Calculated properties

LAK predicts that orthorhombic ScPb2TaO6 in Pmm2 (remark: doubtful) has a hole mass (harmonic mean over directions) of 0.673 m_e.
GLLB-SC gives tetragonal SiO2 (silicon(IV) oxide) in I4/mmm a mean electron effective mass of 0.63 electron masses. Experiment gives SiO2 (amorphous) an electron mass of 0.5 m_e (film, tunnelling effective mass, thermally grown thin oxide, Fowler-Nordheim tunnelling).
r²SCAN gives alpha-caesium tin bromide a computed band gap of 0.50 eV.
PBEsol predicts that trigonal TaVCN in P3m1 has a density of 10.73 g/cm³, a mean distance to the nearest neighbour of 2.130 Å, a lattice constant a of 2.907 Å, a lattice constant c of 5.458 Å and a mean distance from the V site to its 6 nearest neighbours of 2.107 Å.
PBE+D3(BJ) predicts that hexagonal Mo2VSnS8 in P-6m2 has a density of 4.703 g/cm³, a mean distance to the nearest neighbour of 2.436 Å, a lattice constant a of 3.263 Å, a lattice constant c of 23.67 Å and a mean distance from the Sn site to its 6 nearest neighbours of 2.516 Å.
PBE gives alpha-NiS in P63/mmc (started as P-3m1) a volume of 13.4 Å³ per atom. In experiments on it, the volume is 13.60 Å³/atom (diffraction).
PBE0@PBE gives monoclinic InAl2N3 in Cm (+2.4% biaxial strain in the (010) plane) a computed smallest direct gap of 3.130 eV.
PET-OMat-S (machine-learned potential) predicts that rhombohedral In6AlP4As3 in R3m (remark: without LO-TO splitting) has a highest zone-center phonon frequency of 416 cm⁻¹.
PBEsol gives tetragonal ordered Si0.25Ge0.75 in P-4m2 (-1% biaxial strain in the (001) plane) a volume of 21.7 Å³ per atom.
PBEsol gives trigonal Rb2BaMgP2O8 in P-3m1 a density of 4.487 g/cm³, a mean distance to the nearest neighbour of 1.851 Å, a lattice constant a of 5.509 Å, a lattice constant c of 7.356 Å and a mean distance from the Rb site to its first shell of neighbours of 2.663 Å.
rev-vdW-DF2 gives orthorhombic FeCo3 in Pmm2 (-0.5% biaxial strain in the (001) plane) a density of states within about 0.2 eV of the Fermi level of 1.171 states/eV per atom, a mean Fermi velocity of 2.184 10⁵ m/s, a spin polarisation near the Fermi level of -43.86 %, a largest spin moment on one atom of 2.333 μB, an energy relative to the unstrained cell of 0.503 meV/atom and a mean in-plane stress, positive in tension of -1.653 GPa.
PBEsol gives MgTiO3 in R3m a density of 3.443 g/cm³, a mean distance to the nearest neighbour of 1.869 Å, a lattice constant a of 5.374 Å, a lattice constant c of 6.952 Å and a mean distance from the Mg site to its 12 nearest neighbours of 2.692 Å. When MgTiO3 (R-3) is measured, the density is 3.91 g/cm³ (298 K).
PBEsol gives rhombohedral ordered PbS0.5Te0.5 in R-3m a volume of 29.2 Å³ per atom.
HSE06 predicts that skutterudite iron triantimonide has a largest spin moment on one atom of 1.495 μB.
PBEsol predicts that tetragonal RhCd2 in P4/mmm (-0.8% biaxial strain in the (001) plane) (remark: without LO-TO splitting) has a highest zone-center phonon frequency of 233 cm⁻¹.
PBEsol predicts that orthorhombic ordered Hf0.5Zr0.5NbO4 in Pmm2 has a longest distance from Nb to its first shell of neighbours of 2.378 Å.
PBE predicts that monoclinic zinc tungsten oxide (+2% biaxial strain in the (100) plane) (remark: doubtful) has a hole mass (harmonic mean over directions) of 1.487 m_e.
PBEsol gives trigonal HgCd2Te3 in P3m1 a lowest optical phonon at the zone centre (negative if imaginary) of 19.76 cm⁻¹.
PBEsol gives HgZn3S4 in P3m1 a volume of 20.7 Å³ per atom.
EAM (force field) predicts that tetragonal Fe2Pt3Pd3 in P4mm has a volume of 13.9 Å³ per atom.
PBEsol gives trigonal In2GaP2As in P3m1 (+1% biaxial strain in the (10-10) plane) an energy relative to the unstrained cell of 1.733 meV/atom and a mean in-plane stress, positive in tension of 1.206 GPa.
r²SCAN gives zincblende mercury(II) telluride an energy relative to the wurtzite structure of -8.09 meV/atom.
PBE0@PBE predicts that Li4SrSe2Br2 in P4/mmm (on the lattice of Li4SrSe2I2) has a computed smallest direct gap of 4.293 eV.
LDA gives monoclinic RhCo2 in C2/m (-2% uniaxial strain along [010]) a density of states within about 0.2 eV of the Fermi level of 1.647 states/eV per atom, a spin polarisation near the Fermi level of -5.55 % and a largest spin moment on one atom of 1.508 μB.
SevenNet-l3i5+D3(BJ) (machine-learned potential) gives monoclinic Pb3ZrTi2O9 in Pm (+1.6% biaxial strain in the (010) plane) an energy relative to the unstrained cell of 3.375 meV/atom and a mean in-plane stress, positive in tension of 2.384 GPa.
PBEsol predicts that monoclinic GaAl5N3P3 in Cm (-0.5% biaxial strain in the (001) plane) has a mean electron effective mass of 0.27 electron masses.
PBE+rVV10L predicts that VNbO4 in Cmmm (+3% biaxial strain in the (010) plane, other dimensions held) has a net magnetic moment of 0.32 μB per atom.
PBEsol predicts that monoclinic RuPdNi2Ge4 in Pm (-0.75% biaxial strain in the (001) plane) has a density of states within about 0.2 eV of the Fermi level of 0.308 states/eV per atom, an energy relative to the unstrained cell of 1.248 meV/atom and a mean in-plane stress, positive in tension of -1.780 GPa.
PBE predicts that orthorhombic Nb3N5 in Cmcm has a hole mass (harmonic mean over directions) of 0.573 m_e.
PBE predicts that orthorhombic TaTiSi2 in Cmmm has a density of 7.709 g/cm³, a mean distance to the nearest neighbour of 2.579 Å, a lattice constant a of 3.572 Å, a lattice constant b of 4.560 Å, a lattice constant c of 7.539 Å and a mean distance from the Ta site to its 12 nearest neighbours of 2.839 Å.
r2SCAN+D3(BJ) gives YScInN3 in P3m1 a formation energy of -1.40 eV per atom.
PET-OMAD-S (machine-learned potential) predicts that gamma-TiCu in P4/nmm (at 3 GPa) has a volume of 13.5 Å³ per atom. When TiCu (P4/nmm) at ambient pressure is measured, the volume is 14.22 Å³/atom (diffraction).